First-principles data

With r2SCAN meta-GGA, we obtain for InAuAg2 [Fm-3m, #225] a lattice constant a of 6.658 Å, a density of 11.87 g/cm³, a mean distance to the nearest neighbour of 2.883 Å and a mean distance from Ag to its 8 nearest neighbours of 2.883 Å.
Calculations on Pb7S5Se2 [Cm] with DFT (PBEsol) yield a lattice constant a of 7.293 Å, a lattice constant b of 12.64 Å and a lattice constant c of 24.21 Å.
Calculations on SnPb4Se3Te2 [I4mm, #107] with r2SCAN meta-GGA yield a lattice constant a of 4.471 Å, a lattice constant c of 31.53 Å, a density of 7.586 g/cm³, a mean distance to the nearest neighbour of 3.013 Å and a mean distance from Se to its 6 nearest neighbours of 3.131 Å.
Calculations on MnCr3O8 [Cm, #8] with r2SCAN meta-GGA yield a lattice constant a of 11.83 Å, a lattice constant b of 3.742 Å, a lattice constant c of 6.167 Å, a density of 4.328 g/cm³, a mean distance to the nearest neighbour of 1.818 Å and a β of the conventional cell of 107.7 °.
Calculations on a P atom occupying a N lattice site in GaZnNO [Pca21, #29] (1 in 8) with r2SCAN meta-GGA yield a lattice constant a of 5.630 Å, a lattice constant b of 6.468 Å, a lattice constant c of 5.295 Å, a mean distance from the doped site to its 4 nearest neighbours of 2.231 Å and a change in volume per atom of 3.908 %.
Calculations on a Fe atom occupying a Mo lattice site in MoTaN [P4/nmm, #129] (1 in 8) with DFT (PBEsol) yield a lattice constant a of 3.050 Å, a lattice constant c of 7.710 Å, a mean distance from the doped site to its nearest neighbour of 1.960 Å and a change in volume per atom of -1.498 %.
Calculations on Mo3TiS5Se3 [Cm, #8] with r2SCAN+D3(BJ) yield a lattice constant a of 25.42 Å, a lattice constant b of 3.248 Å and a lattice constant c of 5.667 Å.
With r2SCAN meta-GGA, we obtain for a Na atom occupying a Mg lattice site in Pb5Mg2Se7 [P-1, #2] (1 in 4) a lattice constant a of 4.218 Å, a lattice constant b of 7.355 Å, a lattice constant c of 12.83 Å, a mean distance from the doped site to its 6 nearest neighbours of 3.017 Å and a change in volume per atom of 0.331 %.
Calculations on a Si atom occupying a Ti lattice site (11-fold site) in SnTi2 [P63/mmc, #194] (1 in 24) with r2SCAN meta-GGA yield a lattice constant a of 4.723 Å, a lattice constant c of 5.636 Å, a mean distance from the doped site to its 11 nearest neighbours of 2.883 Å and a change in volume per atom of 0.005 %.
Calculations on a Cd atom occupying a Si lattice site in hexagonal C40 TiSi2 (5.56% Cd) with r2SCAN meta-GGA yield a lattice constant a of 4.749 Å, a lattice constant c of 6.617 Å, a mean distance from the doped site to its 10 nearest neighbours of 2.759 Å and a change in volume per atom of 2.773 %.
With r2SCAN meta-GGA, we obtain for CuGePS [R3m, #160] a lattice constant a of 3.747 Å, a lattice constant c of 18.46 Å, a density of 4.420 g/cm³, a mean distance to the nearest neighbour of 2.215 Å and a shortest distance between two atoms of 2.210 Å.
Calculations on Ru3W [I4/mmm, #139] with r2SCAN meta-GGA yield a lattice constant a of 3.830 Å, a lattice constant c of 15.37 Å, a density of 14.35 g/cm³, a mean distance to the nearest neighbour of 2.698 Å and a shortest distance between two atoms of 2.698 Å.
In the lab, TaLuO4 (P2/c) shows a = 5.237, b = 5.424, c = 5.058 Å (M'-type fergusonite, P2/a, ceramic, P2/a setting, powder XRD, on the paper's own axes). Calculations on TaLuO4 [P2/c, #13] with HSE06 hybrid DFT yield a lattice constant a of 5.021 Å, a lattice constant b of 5.682 Å and a lattice constant c of 5.224 Å.
Calculations on Zn31CdS20Te12 [P3m1] with HSE06 hybrid DFT yield a lattice constant a of 8.084 Å and a lattice constant c of 26.44 Å.
With r2SCAN meta-GGA, we obtain for Mo substituting for In in zinc-blende InAs [F-43m] (1 in 16) a lattice constant a of 6.092 Å, a mean distance from the doped site to its 4 nearest neighbours of 2.451 Å and a change in volume per atom of -0.695 %.
Calculations on Ir2MoMg [P4/mmm, #123] with r2SCAN meta-GGA yield a lattice constant a of 2.862 Å and a lattice constant c of 7.271 Å.
Calculations on a Sb atom occupying a Te lattice site (site 2 of 2) in ordered GeSe0.25Te0.75 [Cm, #8] (1 in 9) with r2SCAN meta-GGA yield a lattice constant a of 12.01 Å, a lattice constant b of 8.123 Å, a lattice constant c of 4.372 Å, a mean distance from the doped site to its 6 nearest neighbours of 2.932 Å and a change in volume per atom of -1.452 %.
With r2SCAN meta-GGA, we obtain for ordered Hg0.25Zn0.75S0.75Te0.25 [R3m, #160] a lattice constant a of 3.981 Å and a lattice constant c of 40.30 Å.
With r2SCAN meta-GGA, we obtain for a B atom occupying a C lattice site (site 7 of 7) in NbTa4Hf2C7 [I4mm, #107] (14.3% B) a lattice constant a of 3.201 Å, a lattice constant c of 31.73 Å, a mean distance from the doped site to its 6 nearest neighbours of 2.268 Å and a change in volume per atom of 1.216 %.
Calculations on a Hg atom occupying an In lattice site in InAgSSe [I212121, #24] (1 in 8) with r2SCAN meta-GGA yield a lattice constant a of 5.889 Å, a lattice constant b of 6.040 Å, a lattice constant c of 11.78 Å, a mean distance from the doped site to its 4 nearest neighbours of 2.605 Å and a change in volume per atom of -0.147 %.
With HSE06 hybrid DFT, we obtain for a N atom occupying an O lattice site (site 1 of 3) in ZnSiO3 [R3m, #160] (8.33% N) a lattice constant a of 3.131 Å, a lattice constant c of 16.68 Å, a mean distance from the doped site to its 3 nearest neighbours of 1.818 Å and a change in volume per atom of 0.433 %.
With DFT (PBEsol), we obtain for CoNi5 [P4/mmm] a lattice constant a of 2.444 Å, a lattice constant c of 10.43 Å, a density of 9.391 g/cm³, a mean distance to the nearest neighbour of 2.444 Å and a shortest distance between two atoms of 2.444 Å.
Calculations on a Pd atom occupying a Cu lattice site in chalcopyrite CuBSe2 (25% Pd) with r2SCAN meta-GGA yield a lattice constant a of 5.388 Å, a lattice constant c of 9.474 Å, a mean distance from the doped site to its 4 nearest neighbours of 2.459 Å and a change in volume per atom of 1.748 %.
Calculations on an Y atom occupying a Sc lattice site in CsCl-type AuSc (1 in 16) with r2SCAN meta-GGA yield a lattice constant a of 3.398 Å, a mean distance from the doped site to its 8 nearest neighbours of 3.032 Å and a change in volume per atom of 1.215 %.